{"compound": "ordered Ba0.25Sr0.5Ca0.25O", "space_group": "Cmmm", "system": "under biaxial strain of -2.4% in the (001) plane", "method": "r²SCAN", "longest Ba–neighbour distance in the first coordination sphere [angstrom]": 2.674, "strain along the (001) plane normal [%]": 1.848}
{"compound": "InAl2P3", "space_group": "P3m1", "system": "at 1 GPa", "method": "r²SCAN", "atomic volume [Å³ per atom]": 22}
{"compound": "ordered Mg0.8Zn0.2S", "space_group": "I4/m", "method": "HSE", "electron effective mass [m₀]": 0.38}
{"compound": "GaMn2AgTe4", "space_group": "I-42m", "method": "r²SCAN", "remark": "not the ground state", "density ρ [g/cc]": 5.287, "mean nearest-neighbor separation [angstrom]": 2.686, "lattice constant a [angstrom]": 6.374, "cell parameter along the c axis [angstrom]": 12.33, "Mn-site bond length averaged over the 4 nearest neighbours [angstrom]": 2.740}
{"compound": "HfTiO4", "space_group": "P2/c", "method": "GGA-PBEsol", "remark": "without LO-TO splitting", "ω_max(Γ) [cm^-1]": 812}
{"compound": "CrRbS2", "space_group": "R3m", "method": "r²SCAN", "electron effective mass [m₀]": 0.58}
{"compound": "Na2SnH6", "space_group": "Fm-3m", "method": "HSE", "calculated Eg [eV]": 1.4}
{"compound": "WRhCu2", "space_group": "P4/mmm", "method": "r²SCAN", "atomic volume [Å³ per atom]": 13}
{"compound": "ordered In0.25Ga0.75P", "space_group": "P3m1", "method": "DFT-LDA", "lowest q = 0 optical phonon frequency ν_opt (minus sign if imaginary) [cm^-1]": 50.90}
{"compound": "CoTi2", "space_group": "I4/mcm", "method": "MACE-MPA-0 (machine-learned potential)", "atomic volume [Å³ per atom]": 15, "experiment": "CoTi2 (Fd-3m): volume 12.70 Å³/atom (diffraction)"}
{"compound": "ZnMg2Se2Te", "space_group": "I-4m2", "method": "GGA-PBEsol", "C13 [GPa]": 40.94, "C33 [GPa]": 62.44, "C44 [GPa]": 18.93, "Poisson's ratio νH in the Hill approximation": 0.353, "polycrystalline P-wave velocity [km/s]": 4.089, "transverse elastic wave velocity in the polycrystal [km/s]": 1.951}
{"compound": "SnNI", "space_group": "P4/nmm", "system": "keeping the CeNI lattice", "method": "r2SCAN+D3(BJ)", "DOS near EF (about ±0.2 eV) [states/eV per atom]": 0.614}